compound	space group	functional	remark	volume [Å³ per atom]	experiment
LuScAl4S8	C2/m	HSE06	-	19.6	-
La2YFe2RuSi6	C2/m	r2SCAN	-	18.0	-
HfNb2Si2C5	P3m1	MS-PBEl	-	13.0	-
SiO2 (silicon(IV) oxide)	P6_322, hexagonal	PBEsol	-	15.9	SiO2 (P3221): volume = 13.03 Å³/atom (diffraction)
Al3 In1 P2 Sb2	P-4m2, tetragonal	LAK	-	26.9	-
Cl5 F1 Na2 Sn1	Cm, monoclinic	PBEsol	-	23.6	-
Au2 Pt1 Zn1	Cmm2, orthorhombic	HSE06	-	16.0	-
Ag2 Ga1 Sr1	R-3m, rhombohedral	SevenNet-0 (machine-learned potential)	-	25.0	-
Al4 Au4 Nb1 V3	C2/m, monoclinic	PBEsol	not the ground state	15.5	-
Sn2O3 (ditin trioxide)	C2/m, monoclinic	r2SCAN+rVV10	-	15.6	-
Al4 As4 S1 Zn1	R3m, rhombohedral	r2SCAN+D3(BJ)-ATM	-	22.0	-
Bi1 Na1 Te2	R3m, rhombohedral	PET-MAD-S 1.6 (machine-learned potential)	-	33.7	-